Simulation summary

Crystal & Space group & Case & Functional & Volume [Å³/atom] & lab value \\
\hline
MnCl$_{2}$ (manganese chloride) & C2/m, #12 & - & DFT (LDA) & 20.4 & - \\
cubic perovskite SrHfO$_{3}$ & - & - & DFT (PBE) & 14.3 & - \\
TaVO4 & P21/c & - & MACE-MPA-0 (machine-learned potential) & 11.5 & - \\
2H-NbTe2 & P63/mmc & - & r2SCAN+D3(BJ) & 27.2 & NbTe2 (C2/m): volume 26.20 Å³/atom (diffraction) \\
Ge3 Si7 & Imm2, #44 & - & GFN1-xTB (tight binding) & 22.7 & - \\
Al3 As3 Ga1 Sb1 & Ima2, #46 & - & DFT (PBEsol) & 24.4 & - \\
AlGa3N2Sb2 & Cm & at 3 GPa & DFT (PBEsol) & 16.8 & - \\
Co$_{2}$Pd intermetallic & P$\bar{3}$m1, #164 & +0.75% biaxial strain in the (0001) plane & DFT (LDA) & 11.8 & - \\
Tm4Mn3Al16 & P4/mmm & - & DFT (PBE) & 17.9 & - \\
Ta2O5 & I4/mmm & at 7.5 GPa & DFT (PBEsol) & 18.0 & Ta2O5 (Pmmm) at ambient pressure: volume 12.73 Å³/atom (diffraction) \\
Al1 O4 Sb1 & P3$_{1}$21, #152 & -1.5% biaxial strain in the (0001) plane & PBE+D3 & 14.4 & - \\
ZrTa$_{2}$W$_{3}$C$_{6}$ (zirconium tantalum tungsten carbide) & Cm, #8 & - & PET-OMat-S (machine-learned potential) & 11.1 & - \\
CaCu$_{5}$ intermetallic & P6/mmm, #191 & - & PET-OMat-S (machine-learned potential) & 15.1 & - \\
NaCl-type KBr & - & - & SevenNet-0+D3(BJ) (machine-learned potential) & 35.1 & volume 35.94 Å³/atom (diffraction) \\
CsLuFeO$_{3}$ (cesium lutetium iron oxide) & Imm2, #44 & - & DFT (LDA) & 14.2 & - \\
YGa2N3 & Immm & - & WC & 11.3 & - \\
Sr3CaSe4 & Cmmm & -1.6% biaxial strain in the (001) plane & PET-OMAD-S+D3(BJ) (machine-learned potential) & 26.9 & - \\
BiRuLa$_{2}$O$_{6}$ (bismuth ruthenium lanthanum oxide) & R3, #146 & at 2.5 GPa & vdW-DF-C09 & 14.1 & - \\
Ge5 P8 Si1 & Pm, #6 & - & PET-MAD-S 1.6 (machine-learned potential) & 22.9 & - \\
PtAg$_{3}$ intermetallic & Pm$\bar{3}$m, #221 & +0.75% biaxial strain in the (001) plane & EAM (force field) & 16.0 & - \\
SiGe7 & Amm2 & - & DFT (r2SCAN) & 23.8 & - \\
Sc2Ge2Te5 & P-3m1 & -1.6% biaxial strain in the (10-10) plane & rev-vdW-DF2 & 27.9 & - \\
As1 I1 N1 Na1 & R3m, #160 & - & PET-MAD-S 1.6 (machine-learned potential) & 19.8 & - \\
Hf5 S6 Se4 & P3m1, #156 & - & PBE+D3(BJ) & 22.6 & - \\